Simulation summary

Within r2SCAN, K3Cu8Se6 (C2/m) is found to have a cell volume per atom of 20.2 Å³ per atom. In experiments on it, the volume is 20.26 Å³/atom (150 K, diffraction). Within r2SCAN, Be3ScN3 (P63/mmc, No. 194) is found to have a cell volume per atom of 8.1 Å³ per atom. Within r²SCAN+rVV10, half-Heusler TiPdSn is found to have an E_form of -0.64 eV atom⁻¹. Na4Fe2ZnAs4 (I-42m, No. 121) was studied in a study of an altermagnet's splitting in HSE06 (with r²SCAN+rVV10's k-mesh correction) (remark: from a coarse k-mesh), where its average altermagnetic spin splitting (HSE06) equals 0.126 eV. Within r2SCAN, Cu3Fe5S9 (P1) is found to have an E_form of -0.51 eV atom⁻¹. Si3O4BrCl3 (C2, No. 5) was studied in PBE0, where its calculated band gap equals 7.58 eV. Within HSE06, RbKBe2As2 (P-3m1, No. 164) is found to have a calculated smallest direct gap of 1.64 eV. BaCaBe4N4 (Cccm, No. 66) was studied in HSE06, where its calculated smallest direct gap equals 2.97 eV. PaCl4F (P-1) was studied in r²SCAN+rVV10, where its cell volume per atom equals 27.0 Å³ per atom. Within r2SCAN, Sr2CaAs2 (P21/m) is found to have a net magnetization of 0.00 μB per atom. Within PBE, MnAlF5 (Cmcm) is found to have a net magnetization of 0.00 μB per atom. Within PBEsol, LaLu2Pt2 (Pnma, No. 62) is found to have a cell volume per atom of 24.0 Å³ per atom. EuGaGe (P63/mmc, No. 194) was studied in r2SCAN, where its E_form equals -0.71 eV atom⁻¹. Within r2SCAN, Cr2SbO3(BO3) (R3, No. 146) is found to have a highest magnetic moment on any atom of 2.31 μB, a volume magnetization μ0M of 0.00 T and an energetic preference for ferromagnetism over the lowest-lying alternative ordering of -164 meV per magnetic atom. Rb2BaCrBr6 (P-1, No. 2) was studied in r²SCAN+rVV10, where its highest magnetic moment on any atom equals 3.53 μB, its volume magnetization μ0M equals 0.00 T and its energetic preference for ferromagnetism over the lowest-lying alternative ordering equals -2 meV per magnetic atom. Cs2Ag2Cr3O11 (P1) was studied in r²SCAN+U, where its mass per unit volume equals 3.60 g/cm3 and its decomposition energy (negative if stable) equals 45 meV/atom. Within r²SCAN+U, KMnAuCl6 (I-4, No. 82) is found to have a highest magnetic moment on any atom of 4.24 μB, a volume magnetization μ0M of 0.00 T and an energetic preference for ferromagnetism over the lowest-lying alternative ordering of -22.4 meV per magnetic atom. Li2BeSiO4 (I-42m, No. 121) was studied in r2SCAN, where its mass per unit volume equals 2.78 g/cm3 and its cohesive energy (E_coh) equals 5.62 eV atom⁻¹. In experiments on Li2BeSiO4 (liberite, Pc), the density is 2.688 g/cm³. Ti7Ru9Sn4 (I-4, No. 82) was studied in r2SCAN, where its mass per unit volume equals 9.30 g/cm3, its decomposition energy (negative if stable) equals 56 meV/atom, its cohesive energy (E_coh) equals 5.75 eV atom⁻¹ and its Fermi-level density of states equals 0.24 per eV per atom. K2TeI6 (P4/mnc, No. 128) was studied in r²SCAN+rVV10, where its E_form equals -0.84 eV atom⁻¹. LiRu3Si2 (I4/mmm) was studied in r2SCAN, where its E_form equals -0.51 eV atom⁻¹. TmAu3 (C2/m, No. 12) was studied in PBE, where its G-modulus equals 27.1 GPa and its tensile modulus equals 75 GPa. TiSe2S (P21/m, No. 11) was studied in r²SCAN+rVV10, where its mass per unit volume equals 4.80 g/cm3, its decomposition energy (negative if stable) equals 36 meV/atom and its cohesive energy (E_coh) equals 4.37 eV atom⁻¹. Within r2SCAN, LaMnN2 (Pmmn, No. 59) is found to have an incompressibility of 164 GPa.